With evGW0@r2SCAN, we obtain for Ga<sub>2</sub>AlLi<sub>3</sub>O<sub>6</sub> (space group C2/m, no. 12) a calculated widest gap near the Fermi level of 7.489 eV and a calculated gap between filled and empty levels of 7.489 eV.

With HSE, we obtain for H<sub>O</sub> (site 1 of 6) in NbTaO<sub>5</sub> (space group C2, no. 5) (1 in 20) a calculated widest gap near the Fermi level of 3.072 eV, a calculated gap between filled and empty levels of 0.841 eV and a net spin moment of the cell of 1 μB.

In experiments on undoped Al2SiO5 (andalusite, Pnnm), the band gap is 9.2 eV (300 K, normal-incidence specular reflectance). With r2SCAN0, we obtain for Ag<sub>Al</sub> (6-fold site) in Al<sub>2</sub>SiO<sub>5</sub> (space group Pnnm, no. 58) (1 in 8) a calculated widest gap near the Fermi level of 3.462 eV and a calculated gap between filled and empty levels of 3.307 eV.

Calculations on Pd<sub>Sb</sub> in Sb<sub>2</sub>Se<sub>2</sub>Te (space group R-3m, no. 166) (1 in 14) with DD-RSH-CAM (remark: doubtful: the result may have an error that comes from the set-up or the analysis) yield a calculated widest gap near the Fermi level of 0.284 eV.

When undoped Ba2BiInSe5 (Cmc21) is measured, the band gap is 1.4 eV. With HSE, we obtain for Ti substituting for Bi in Ba2BiInSe5 (space group Cmc21) (25% Ti) a calculated widest gap near the Fermi level of 1.513 eV, a calculated gap between filled and empty levels of 1.513 eV, a net spin moment of the cell of 1 μB and a largest spin moment on one atom of 0.898 μB.

Calculations on Ta<sub>W</sub> in WCaSr<sub>2</sub>N<sub>4</sub> (space group Pmn2<sub>1</sub>, no. 31) (1 in 4) with HSE yield a calculated widest gap near the Fermi level of 2.197 eV, a calculated gap between filled and empty levels of 0.854 eV, a net spin moment of the cell of 1 μB and a largest spin moment on one atom of 0.490 μB.

In the lab, undoped AlAgTe2 (I-42d) shows a band gap of 2.3 eV. With HSE, we obtain for Ga<sub>Ag</sub> in chalcopyrite AlAgTe<sub>2</sub> (1 in 8) a calculated widest gap near the Fermi level of 0.714 eV and a calculated gap between filled and empty levels of 0.714 eV.

With DSH, we obtain for Ag<sub>Al</sub> (site 2 of 2) in Al<sub>2</sub>CaO<sub>4</sub> (space group P2<sub>1</sub>/m, no. 11) (1 in 8) (remark: doubtful) a calculated widest gap near the Fermi level of 4.380 eV.

With HSE, we obtain for Te substituting for Se (site 2 of 2) in Cd2Zn2SSe3 (space group Amm2) (1 in 12) a calculated widest gap near the Fermi level of 1.737 eV and a calculated gap between filled and empty levels of 1.737 eV.

Calculations on Ga<sub>8</sub>P<sub>5</sub>Sb<sub>3</sub> (space group Pm, no. 6) with HSE03+SOC yield a calculated widest gap near the Fermi level of 0.372 eV and a calculated gap between filled and empty levels of 0.372 eV.

With DFT-LDA, we obtain for Si<sub>Sb</sub> (site 2 of 4) in Al<sub>3</sub>Ga<sub>2</sub>AsSb<sub>4</sub> (space group P1, no. 1) (1 in 12) a calculated widest gap near the Fermi level of 0.417 eV and a calculated gap between filled and empty levels of 0.000 eV.

Measurements on undoped SnHgCu2Se4 (tetragonal, I-42m) find a band gap of 0.17 eV. With r²SCAN, we obtain for Ga<sub>Sn</sub> in SnHgCu<sub>2</sub>Se<sub>4</sub> (space group Pmn2<sub>1</sub>, no. 31) (1 in 4) a calculated widest gap near the Fermi level of 0.211 eV and a calculated gap between filled and empty levels of 0.000 eV.

Calculations on Mo<sub>Si</sub> in BaSiP<sub>2</sub>O<sub>8</sub> (space group C2/m, no. 12) (1 in 4) with HSE (remark: doubtful) yield a calculated widest gap near the Fermi level of 2.042 eV.

With HSE, we obtain for As<sub>P</sub><sup>0</sup> (site 1 of 6) in GaIn<sub>7</sub>P<sub>6</sub>As<sub>2</sub> (space group Pm, no. 6) (32-atom cell) a calculated widest gap near the Fermi level of 1.115 eV and a calculated gap between filled and empty levels of 1.115 eV.

With HSE, we obtain for S<sub>P</sub><sup>0</sup> in a sheet of CaPS<sub>3</sub> (40-atom cell) a calculated widest gap near the Fermi level of 1.632 eV, a calculated gap between filled and empty levels of 1.451 eV, a net spin moment of the cell of 1 μB and a largest spin moment on one atom of 0.150 μB.

With HSE, we obtain for Si<sub>P</sub> (site 4 of 6) in Al<sub>2</sub>GaP<sub>3</sub> (space group Pm, no. 6) (1 in 12) a calculated widest gap near the Fermi level of 1.544 eV and a calculated gap between filled and empty levels of 0.000 eV.

In experiments on SnHgAg2S4 (Pmn21), the band gap is 1.32 eV (wurtzite-stannite). Calculations on wurtzite-stannite SnHgAg<sub>2</sub>S<sub>4</sub> with HSE yield a calculated widest gap near the Fermi level of 1.084 eV and a calculated gap between filled and empty levels of 1.084 eV.

With HSE, we obtain for Sc2GaAlN4 (space group I-4) a calculated widest gap near the Fermi level of 3.979 eV and a calculated gap between filled and empty levels of 3.979 eV.

When undoped MoNiO4 (C2/m) is measured, the band gap is 2.2 eV. With r2SCAN+rVV10, we obtain for Ga<sub>Ni</sub> (site 1 of 2) in α-MoNiO<sub>4</sub> (1 in 4) a calculated widest gap near the Fermi level of 1.806 eV and a calculated gap between filled and empty levels of 0.000 eV.

Calculations on beta-TiAl<sub>2</sub>O<sub>5</sub> with DD-r2SCANH yield a calculated widest gap near the Fermi level of 5.937 eV and a calculated gap between filled and empty levels of 5.937 eV.

With optB88-vdW, we obtain for Sn<sub>Pb</sub> (site 3 of 3) in Zr<sub>2</sub>HfPb<sub>3</sub>O<sub>9</sub> (space group P3m1, no. 156) (1 in 9) a calculated widest gap near the Fermi level of 2.846 eV and a calculated gap between filled and empty levels of 2.846 eV.

With DFT-LDA, we obtain for O<sub>i</sub><sup>0</sup> in In<sub>2</sub>ScYN<sub>4</sub> (space group Cmmm, no. 65) (32-atom cell) a calculated widest gap near the Fermi level of 0.398 eV and a calculated gap between filled and empty levels of 0.398 eV.

Calculations on Pb<sub>Na</sub> in MnTl<sub>2</sub>NaCl<sub>6</sub> (space group I4/m, no. 87) (1 in 5) with HSE yield a calculated widest gap near the Fermi level of 2.147 eV, a calculated gap between filled and empty levels of 0.000 eV, a net spin moment of the cell of 21 μB and a largest spin moment on one atom of 4.090 μB.

With GGA-PBEsol, we obtain for Pb<sub>Y</sub> (site 2 of 2) in YGd<sub>3</sub>O<sub>6</sub> (space group R-3, no. 148) (1 in 4) a calculated widest gap near the Fermi level of 1.597 eV and a calculated gap between filled and empty levels of 0.282 eV.

Calculations on Nb<sub>2</sub>SrKO<sub>6</sub>F (space group Immm, no. 71) with r2SCAN+D3(BJ)-ATM yield a calculated widest gap near the Fermi level of 2.407 eV and a calculated gap between filled and empty levels of 2.407 eV.

With HSE06+D3(BJ), we obtain for Ti<sub>Zr</sub> in VZr<sub>2</sub>Hf<sub>2</sub>S<sub>10</sub> (space group C2/m, no. 12) (1 in 4) a calculated widest gap near the Fermi level of 0.988 eV, a calculated gap between filled and empty levels of 0.988 eV, a net spin moment of the cell of 2 μB and a largest spin moment on one atom of 1.080 μB.

With HSE, we obtain for S<sub>O</sub> (next to 3 Ca and 3 Mg) in MgCa<sub>2</sub>O<sub>3</sub> (space group P-3m1, no. 164) (1 in 12) a calculated widest gap near the Fermi level of 5.229 eV and a calculated gap between filled and empty levels of 5.229 eV.

With r²SCAN, we obtain for KLiCu2Cl4 (space group I222) a calculated widest gap near the Fermi level of 2.478 eV and a calculated gap between filled and empty levels of 2.478 eV.

In the lab, undoped BaSnO3 (perovskite, Pm-3m) shows a band gap of 3.1 eV. Calculations on Lu substituting for Ba in cubic BaSnO3 (space group Pm-3m) (1 in 8) with SCAN yield a calculated widest gap near the Fermi level of 1.416 eV and a calculated gap between filled and empty levels of 0.000 eV.

With HSE, we obtain for AlGa<sub>2</sub>PAs<sub>2</sub> (space group P3m1, no. 156) a calculated widest gap near the Fermi level of 1.929 eV and a calculated gap between filled and empty levels of 1.929 eV.

Calculations on Sb<sub>As</sub> in tilasite (MgCaAsO<sub>4</sub>F) (1 in 4) with SG4 yield a calculated widest gap near the Fermi level of 3.485 eV and a calculated gap between filled and empty levels of 3.485 eV.

Calculations on In<sub>2</sub>Ag<sub>2</sub>SSe<sub>3</sub> (space group C2, no. 5) with HSE yield a calculated widest gap near the Fermi level of 1.109 eV and a calculated gap between filled and empty levels of 1.109 eV.